Ta3V7Si6 [#189] was studied in PBEsol, where its density equals 8.060 g/cm³, its mean distance to the nearest neighbour equals 2.483 Å, its lattice constant a equals 7.232 Å, its lattice constant c equals 4.858 Å and its mean distance from the Si site to its 11 nearest neighbours equals 2.611 Å.
ordered Ta0.25Nb0.75Sb [#5] was studied in MACE-MPA-0 (machine-learned potential), where its lowest optical phonon at the zone centre (negative if imaginary) equals 46.68 cm⁻¹.
Within PET-OMat-S (machine-learned potential), Li2CaSiO4 [#152] (uniaxial strain ∥ [0001]: +2.4%) is found to have a volume of 11.1 Å³/atom. Experiment gives unstrained Li2CaSiO4 (I-42m) a volume of 10.33 Å³/atom (diffraction).
cubic ReO3 [Pm-3m] (+2% uniaxial strain along [001]) was studied in r2SCAN, where its volume equals 13.6 Å³/atom. Experimentally, unstrained ReO3 (Pm-3m) has a volume of 13.02 Å³/atom (diffraction).
Within PBE, Ni3Fe [#139] ((001) biaxial strain, ε = +2.4%) is found to have a net magnetic moment of 1.14 μB/atom. Experimentally, unstrained Fe0.25Ni0.75 (Pm-3m) has a saturation moment per atom of 1.22 μB (single crystal, 300 K, atomically ordered, volume magnetization).
Within PBE+D3(BJ), Mo4Se4TeS3 [#8] (remark: doubtful) is found to have a mean electron effective mass of 0.59 m_e.
monoclinic ZrO2 [#14] (+2.4% strain along [100], no Poisson relaxation) was studied in PBEsol, where its mean distance to the nearest neighbour equals 2.097 Å, its shortest distance from Zr to its first shell of neighbours equals 2.061 Å and its longest distance from Zr to its first shell of neighbours equals 2.280 Å.
Within PBE, La2Ag3Cu3Al4 [Amm2] (+1.6% uniaxial strain along [010], other dimensions held) is found to have a density of states within about 0.4 eV of the Fermi level of 0.462 states/eV per atom, an energy relative to the unstrained cell of 1.927 meV/atom and a uniaxial stress, positive in tension of 2.043 GPa.
zincblende HfC was studied in GW (G0W0 from PBE) (remark: doubtful: the step to a band edge, which was taken from another method's bands, may not hold here), where its theoretical smallest direct gap equals 0.496 eV.
A sheet of NiSnO2Cl2 (-0.75% uniaxial strain along a shortest lattice vector) was studied in LDA, where its largest spin moment on one atom equals 1.460 μB and its energy relative to the unstrained cell equals 0.538 meV/atom.
Within LDA, PbBi2SnO6 [R3] is found to have an elastic constant C13 of 62.49 GPa, an elastic constant C33 of 61.36 GPa, an elastic constant C44 of 29.17 GPa, a Poisson's ratio (Hill average) of 0.410, a longitudinal speed of sound in a polycrystal of 3.368 km/s and a transverse speed of sound in a polycrystal of 1.318 km/s.
Within PBEsol, Al3P2As [#156] is found to have a formation energy of -0.52 eV/atom.
Within optB88-vdW, CdB2HfO6 [#148] ((0001) biaxial strain, ε = +1.6%) is found to have a theoretical band gap of 3.90 eV.
ordered Si0.5Ge0.5 [#12] was studied in optB88-vdW (remark: doubtful: it includes the strain energy of another functional's geometry), where its formation energy equals 0.04 eV/atom.
Within MACE-MPA-0 (machine-learned potential), Mg2CdZnSe4 [#166] is found to have a volume of 21.2 Å³/atom.
ordered SnSe1.25S0.75 [#8] ((010) biaxial strain, ε = -2%) was studied in r2SCAN, where its volume equals 25.1 Å³/atom.
Sc2Ni2N3Cl3 [P-6m2] was studied in HSEsol, where its largest spin moment on one atom equals 1.755 μB.
spinel-type Fe2AlO4 was studied in PBEsol, where its volume equals 10.1 Å³/atom.
Within PBEsol, Ga2Al2SiO8 [#8] is found to have a hole mass (harmonic mean over directions) of 3.563 m_e.
Within r2SCAN+rVV10, AgInNb2O7 [I-4m2] (at 2.5 GPa) is found to have a volume of 13.8 Å³/atom.
CaFeSi2O6 [#15] ((100) biaxial strain, ε = +1%) was studied in PBEsol, where its net magnetic moment equals 0.40 μB/atom.
Within r2SCAN, BiSb3Se2Te4 [Imm2] is found to have a density of states within about 0.2 eV of the Fermi level of 0.537 states/eV per atom.
Within PBEsol, D023 ZrAl3 [#139] (at 7.5 GPa) is found to have a density of states within about 0.2 eV of the Fermi level of 0.262 states/eV per atom.
TiTaW2 [#123] was studied in SevenNet-0 (machine-learned potential), where its elastic constant C44 equals 31.48 GPa, its Poisson's ratio (Hill average) equals 0.417, its longitudinal speed of sound in a polycrystal equals 4.154 km/s, its transverse speed of sound in a polycrystal equals 1.566 km/s and its elastic Debye temperature equals 207.7 K.